Simulation summary

At the hybrid DFT (HSE06) level, SrS₂ (strontium disulfide) (space group C2/c) (using the CaS₂ cell parameters) shows a calculated energy gap of 2.48 eV. Experiment gives SrS2 (C2/c) a band gap of 2.47 eV (nanostructure, diffuse reflectance). At the DFT (PBEsol) level, Cu₂TiY (space group P4/mmm) shows a C12 of 91.18 GPa, a C13 of 80.00 GPa, a C33 of 167.8 GPa, a C44 of 37.98 GPa, a max. atomic spin moment ms of 0.330 μB and a polarization-averaged intraband plasma energy of 4.012 eV. According to DFT (PBEsol), MgGeBi₂ (space group I4̄2d) (remark: without LO-TO splitting) has a maximum zone-center phonon frequency (no LO-TO splitting) of 228 cm-1. At the DFT (LDA) level, CuPdO₂ (space group R3̄m) shows a formation energy of -0.70 eV/atom. At the SG4 level, CdSiBr₆ (space group R3̄) shows a VRH shear modulus G of 13.41 GPa, a Hill-averaged Young's modulus of 33.98 GPa, a C11 of 36.48 GPa, a C12 of 10.87 GPa and a C13 of 18.55 GPa. At the BLYP level, FeTiO₃ (space group Amm2) shows a calculated energy gap of 0.00 eV. At the TM level, ScTa2Zn6 (space group P6/mmm) shows a density of states N(E) averaged over approximately EF ± 0.2 eV of 0.574 states/eV per atom. According to SOGGA11-X, Ga₂MgSeS₂Te (space group P1) has a calculated minimum direct energy gap of 4.572 eV. According to hybrid DFT (HSE06), AuV (space group P4/mmm) (using the VPt cell parameters) has a density of states N(E) averaged over approximately EF ± 0.2 eV of 0.598 states/eV per atom and a ⟨vF⟩ of 4.763 10⁵ m/s. According to DFT (PBEsol), ordered Mg₀.₂Zn₀.₈S₀.₆Se₀.₄ (space group R3m) has a minimum optical phonon frequency ω_min at the Γ point (imaginary modes negative) of 38.35 cm-1, an orientationally averaged electronic relative permittivity εr,∞ of 6.111 and a n_avg (long-wavelength limit, mean over directions) of 2.472. According to vdW-DF-cx, SnBi2Se2Te2 (space group R3m) (-0.8% biaxial strain in the (0001) plane) has a calculated energy gap of 0.00 eV. According to DFT (PBEsol), AlIn₂BP₄ (space group Amm2) has a calculated energy gap of 0.28 eV. According to hybrid DFT (HSE06), RuNbGe (space group P6̄m2) has a K0 of 235 GPa. At the DFT (PBEsol) level, InGa3Sb4 (space group R3m) shows a K0 of 48 GPa. According to Stillinger-Weber (force field), Hg3ZnSTe3 (space group R3m) (+1.2% biaxial strain in the (11-20) plane) has a minimum optical phonon frequency ω_min at the Γ point (imaginary modes negative) of 54.30 cm-1. According to r2SCAN+D4, Zn₃Cd₃MgSe₇ (space group R3m) has a conduction-band effective mass of 0.13 m_0. According to optB88-vdW, RhAuF₄ (space group Cmmm) (remark: doubtful: it relaxed to a cell whose proportions differ from the given one's by over 8%) has a minimum optical phonon frequency ω_min at the Γ point (imaginary modes negative) of -78.24 cm-1. At the DFT (r2SCAN) level, cubic perovskite MoBaO₃ (space group Pm3̄m) (-1% uniaxial deformation along [111]) shows a volume per atom of 13.1 Å3/atom. At the DFT (r2SCAN) level, BaTiO₃ (BTO) (space group R3̄) (using the BaZrO₃ cell parameters) shows a nearest-neighbor distance averaged over all atoms of 2.028 angstrom and an average distance from the Ti site to its 6 nearest neighbors of 2.096 angstrom. According to MACE-MPA-0 (machine-learned potential), RhLiNa₂Cl₆ (space group R3) (+0.8% uniaxial deformation along [0001]) has a strain energy Es of 0.133 meV atom⁻¹ and a uniaxial stress (+ tensile, − compressive) of 0.209 GPa. According to hybrid DFT (HSE06), Sn₂Ni₂ScLa (space group P3̄m1) ([112̄0]–[0001] shear strain: +2.25%) (remark: without LO-TO splitting) has a maximum zone-center phonon frequency (no LO-TO splitting) of 237 cm-1. At the DFT (r2SCAN) level, SrBiS2Cl (space group C2/m) (on the lattice of CaBiS2Cl) shows an εs of 19.6. According to hybrid DFT (HSE06), CuNi₄Hf (space group F4̄3m) (remark: doubtful: it includes the strain energy of another functional's geometry) has a formation energy of -0.27 eV/atom. According to DFT (PBEsol), InPt₂Fe (space group P4/mmm) (remark: not the ground state) has a volume per atom of 15.3 Å3/atom.